We ran optB86b-vdW on the (110) facet of galena (PbS) (14.6 Å slab) (remark: doubtful: it includes the strain energy of another functional's geometry) and found that its surface energy is 0.66 J m⁻².
When a neutral Ta vacancy in N₃Nb₂Ta (P6̄m2, hexagonal) (supercell size: 24 atoms) is calculated with PBE, the mean density of states in a window of roughly ±0.4 eV centred on EF is 0.277 states/eV per atom.
When neutral interstitial Nb in Nb (Im3̄m, cubic) (supercell size: 32 atoms) is calculated with PBEsol, the mean density of states in a window of roughly ±0.4 eV centred on EF is 1.075 states/eV per atom.
When the AsIn₃P₂(112̄0) surface (P3m1, trigonal) (4.2 Å slab) is calculated with LDA (remark: doubtful: it includes the strain energy of another functional's geometry), the surface energy is 0.60 J m⁻².
We ran PBEsol on the ordered In₀.₅Al₀.₅Bi(010) surface (Amm2, orthorhombic) (9.1 Å slab) and found that its ⟨dNN⟩ is 2.945 Å, its slab thickness between the outermost nuclei is 6.616 Å and its minimum interatomic distance is 2.833 Å.
As measured, FK (Fm-3m) has an ionisation energy of 10.44 eV (photoelectric threshold). When the B1 FK(001) surface (10.6 Å slab) is calculated with PBEsol, the IP is 6.06 eV.
We ran PBEsol on the (11-20) surface of In5Sb4Bi (R3m) (4.6 Å film) and found that its surface energy is 0.35 J m⁻².
We ran PBEsol on Sc3Al2InN6 (Cm) and found that its enthalpy of mixing ΔH_mix from the Cm end members ScInN₂ and ScAlN₂ is 60.75 meV per atom.
We ran LDA on the (11-20) surface of Tl3Cl2I (P-6m2) (9.2 Å film) (remark: doubtful: it includes the strain energy of another functional's geometry) and found that its surface energy is 0.17 J m⁻².
We ran PBE on the fluorite-type NiSi₂(111) surface (6.3 Å slab) and found that its mean density of states in a window of roughly ±0.2 eV centred on EF is 0.465 states/eV per atom.
We ran PBE on the CuLiPb(112̄0) surface (P6₃/mmc, hexagonal) (9.3 Å slab) and found that its workfunction is 4.13 eV.
Experimentally, the (110) surface of GaP (F-43m) has a surface energy of 1.9 J/m² (zinc-blende, (110) face). When the cubic GaP(110) surface (5.8 Å slab) is calculated with revPBE (remark: doubtful: it includes the strain energy of another functional's geometry), the surface energy is 0.71 J m⁻².
We ran PBE on a P substitutional on Si (next to 2 C) in C₃GeSi₃Sn (Cm, monoclinic) (x_P = 8.33%) and found that its mean density of states in a window of roughly ±0.4 eV centred on EF is 0.108 states/eV per atom.
When the Se₂Sn(001) surface (Fd3̄m, cubic) (5.5 Å slab) is calculated with PBE, the IP is 5.52 eV.
We ran PET-OMat-S+D3(BJ) (machine-learned potential) on the AlN₃Sc₂(001) surface (Immm, orthorhombic) (9.2 Å slab) and found that its surface energy is 3.05 J m⁻².
We ran revPBE on an In substitutional on Pt in C15 CaPt₂ (Fd3̄m, cubic) (sublattice concentration 1/16) and found that its mean density of states in a window of roughly ±0.4 eV centred on EF is 0.542 states/eV per atom.
We ran GFN1-xTB (tight binding) on C₁₀Si₈SnTi (Pm, monoclinic) (remark: doubtful) and found that its CBM effective mass is 4.70 mₑ.
We ran PBE+D3(BJ) on a sheet of SnSSe (C2/m) (2 layers) and found that its cleavage energy Ecl is 0.35 J m⁻².
We ran EAM (force field) on the Fe₂NiPt₃(001) surface (P2/m, monoclinic) (13.2 Å slab) and found that its surface energy is 2.42 J m⁻².
Experimentally, O2Si (P42/mnm) has an optical gap of 8.75 eV (single crystal, 290 K, optical absorption threshold). We ran HSE06@PBE on low quartz (O₂Si) and found that its calculated smallest valence-to-conduction band gap at the same k-point is 7.835 eV.
When Al₃GaSSeTe₂ (P3m1, trigonal) is calculated with r²SCAN+rVV10 (remark: doubtful: it includes the strain energy of another functional's geometry), the enthalpy of mixing ΔH_mix from the P3m1 end members Ga₄Te₂SeS and Al₄Te₂SeS is -26.66 meV per atom.
When Ag₂H₄Pt (I4/mmm, tetragonal) is calculated with PBEsol, the formation energy from the elements is 0.09 eV atom⁻¹.
We ran HSE06 on the (110) surface of CdHgSe2 (Pmn21) (11.4 Å film) and found that its calculated E_gap is 1.49 eV.
We ran LDA on PtS₄Sn (P2/m, monoclinic) and found that its calculated E_gap is 0.58 eV.